Benchmark for PbTe (Fm-3m)

Longitudinal speed of sound: calculated: r²SCAN+rVV10 3.163 km/s; PET-MAD-S 1.6 (machine-learned potential) 2.868 km/s; DFT (PBEsol) 3.155 km/s; DFT-LDA 3.207 km/s | experiment: 2910 m/s, or 2.91 km/s (rock-salt, ultrasonic); 2900 m/s, or 2.9 km/s (NaCl type); 2807 m/s, or 2.807 km/s
Debye temperature: calculated: DFT-LDA 192.1 K; r²SCAN+rVV10 187.1 K; PET-MAD-S 1.6 (machine-learned potential) 161.1 K; DFT (PBEsol) 185.5 K | experiment: 136 K (from elastic constants, ultrasonic wave velocity)
Volume: calculated: r²SCAN+rVV10 34.16 Å³/atom; DFT-LDA 32.47 Å³/atom; PET-OMAD-S (machine-learned potential) 33.39 Å³/atom; PET-MAD-S 1.6 (machine-learned potential) 35.16 Å³/atom; DFT (PBE) 35.4 Å³/atom; DFT (r2SCAN) 34.87 Å³/atom; PET-OMat-S (machine-learned potential) 35.49 Å³/atom; DFT (PBEsol) 33.41 Å³/atom | experiment: 29.18 Å³/atom (diffraction); 33.36 Å³/atom (120 K, diffraction); 33.61 Å³/atom (298 K, diffraction)
Lattice constant a: calculated: DFT-LDA 6.38 Å | experiment: 6.44 Å (300 K); 6.462 Å (298 K); 6.46 Å (single crystal, 300 K)
Direct gap: calculated: DFT (PBE) 0.65 eV; hybrid DFT (HSE06) 0.97 eV; RPBE 0.76 eV; DFT-LDA 0.57 eV; HSEsol 0.95 eV; DFT (PBEsol) 0.65 eV; r²SCAN+rVV10 1.01 eV; GW (G0W0 from PBE) 0.91 eV | experiment: 0.32 eV (smallest direct gap, rocksalt, 300 K, direct)
Poisson's ratio: calculated: DFT (PBEsol) 0.254; DFT-LDA 0.249; r²SCAN+rVV10 0.245; PET-MAD-S 1.6 (machine-learned potential) 0.278 | experiment: 0.26